- ScV₂Ga₄ (space group I4/mmm): DFT-PBEsol DOS within ~0.2 eV of E_F 0.505 states/eV per atom
- ZrNiSi2 (space group Cmcm), (001) surface, 5.7 Å film: DFT (LDA) (remark: doubtful: it includes the strain energy of another functional's geometry) specific surface energy 1.91 J m-2
- copper germanium sulfide(0 1 0) slab (space group Fdd2), 5.6 Å film: DFT-HSE06 theoretical E_g^dir 1.342 eV; vs observed: bulk Cu2GeS3 (Cc): band gap 1.65 eV (powder, 295 K, quantum-efficiency edge)
- Mg₂ZnN₂(1 0 0) slab (space group C2/m), 18.5 Å film: DFT-r2SCAN IP 4.47 eV
- Mg2LaPt (space group Cmcm), Li substituting for Mg, 1 in 12: DFT-PBEsol energy of substitution 0.39 eV
- L21 MnCo₂Al, substitutional Fe on the Al site (Fe_Al), 1 in 8: MACE-MPA-0 (machine-learned potential) energy of substitution 1.74 eV
- MnAu₂Sn₆(1 1 0) slab (space group Immm), 11.1 Å film: DFT-r2SCAN specific surface energy 0.51 J m-2
- MgSc4PdCu2 (space group R-3m), (11-20) surface, 7.0 Å film: DFT (LDA) (remark: doubtful: it includes the strain energy of another functional's geometry) specific surface energy 1.53 J m-2
- K2MgH4Cr2O10 (space group P-1), W substituting for Cr, 1 in 6: DFT-HSE06 cell length a 5.724 angstrom, length of lattice vector b 6.485 angstrom, lattice parameter c 7.667 angstrom, mean distance between the dopant and its 4 nearest neighbours 1.771 angstrom, lattice volume change on a per-atom basis 1.463 %
- GaAl₄P₄As(0 1 0) slab (space group Cm), 7.8 Å film: DFT-HSE06 IP 6.11 eV
- InGa₃P₂As₂ (space group P3m1), neutral vacancy on the As sublattice (V_As) (next to 4 Ga), 32-atom cell: DFT-HSE06 (remark: doubtful) total magnetization of the cell 0.500 μB, max. atomic spin moment m_s 0.059 μB
- FePt₂ (space group P6̄2m): DFT-PBEsol net magnetic moment μ 1.26 μB/atom
- Be2Hf (space group P6/mmm): DFT (LDA) DOS within ~0.2 eV of E_F 0.556 states/eV per atom, average band velocity magnitude at E_F 4.774 10⁵ m/s
- Mg3Ga (space group Pmmn), Sn substituting for Ga, 1 in 8: DFT-r2SCAN cell length a 4.836 angstrom, length of lattice vector b 6.097 angstrom, lattice parameter c 5.549 angstrom, mean distance between the dopant and its 12 nearest neighbours 3.117 angstrom, lattice volume change on a per-atom basis 1.664 %
- La₂Sn₅ (space group P2/m), substitutional K on the La site (K_La) (12-fold site), 1 in 8: DFT-PBEsol DOS within ~0.4 eV of E_F 0.513 states/eV per atom
- Ti4SnTe8 (space group R-3m), neutral Ti vacancy (site 2 of 2), 26-atom cell, from the pure elements: r2SCAN+D3(BJ) (remark: doubtful: it includes the strain energy of another functional's geometry) defect formation energy 3.03 eV
- Zr4SnPN2 (space group P-6m2), (11-20) surface, 8.3 Å film: HSE12s (remark: doubtful: it includes the strain energy of another functional's geometry) specific surface energy 1.77 J m-2
- W₂CoNi₄Cu (space group P4/mmm): BEEF-vdW DOS within ~0.4 eV of E_F 1.585 states/eV per atom
- Si2CGe (space group Fmm2), (100) surface, 7.0 Å film: DFT-HSE06 (remark: doubtful: it includes the strain energy of another functional's geometry) specific surface energy 1.17 J m-2
- ordered Sn₀.₃₇₅Ge₀.₀₆₂₅Si₀.₅₆₂₅ (space group Cm), neutral vacancy on the Sn sublattice (V_Sn) (site 1 of 6), 48-atom cell: DFT-PBEsol (remark: doubtful: a label or description may not fit the structure that was computed) mean radial displacement of the defect's first coordination shell (positive outward) -0.772 angstrom
- Hf₃AlC₂ MAX phase, neutral vacancy on the Hf sublattice (V_Hf) (3-fold site), 36-atom cell: DFT-PBEsol DOS within ~0.4 eV of E_F 0.318 states/eV per atom
- HfTi₂Sb(0 0 1) slab (space group Cmcm), 5.9 Å film: MS-PBEl DOS within ~0.2 eV of E_F 1.344 states/eV per atom
- Pd₆NiAl₂, slab cut parallel to the (001) plane, about 12 Å thick ({110} on the underlying tetragonal axes), with In for the outermost Al: DFT-PBEsol theoretical bandgap energy 0.00 eV
- antiperovskite Sr₃SnO: DFT (LDA) formation energy -1.88 eV/atom
- Li3Ba2NbN4 (space group C2/c), (001) surface, 14.3 Å film: DFT-r2SCAN specific surface energy 0.93 J m-2
- CmPd₃, slab cut parallel to the (111) plane, about 7 Å thick, with Hf for the outermost Cm: DFT-PBEsol DOS within ~0.2 eV of E_F 0.483 states/eV per atom, spin polarisation of the electronic states near the Fermi level 0.60 %, max. atomic spin moment m_s 6.556 μB
- SrMgAgZn (space group R3m), neutral Ag-on-Mg antisite, 32-atom cell, from the pure elements: SG4 (remark: doubtful: it includes the strain energy of another functional's geometry) defect formation energy 0.12 eV
- InSb₃S₆ (space group Cmc2₁), 2D form, 2 layers: TASK conduction band minimum below the vacuum level 3.86 eV
- Ba₂Au₆Ge₃(101̄0) slab (space group P6̄2m), 20.5 Å film: DFT-PBEsol DOS within ~0.2 eV of E_F 0.379 states/eV per atom
- Y₂Pt₁₀Al₃Ga (space group Amm2): DFT-PBEsol theoretical bandgap energy 0.00 eV
- VWGeSi3 (space group Amm2), neutral Ge-on-Si antisite (next to 3 Ge, 2 Si, 2 V and 3 W), 36-atom cell: DFT-PBEsol DOS within ~0.4 eV of E_F 0.330 states/eV per atom
- NbSi₂C₃(1 0 0) slab (space group Imm2), 9.4 Å film: HSEsol theoretical bandgap energy 0.00 eV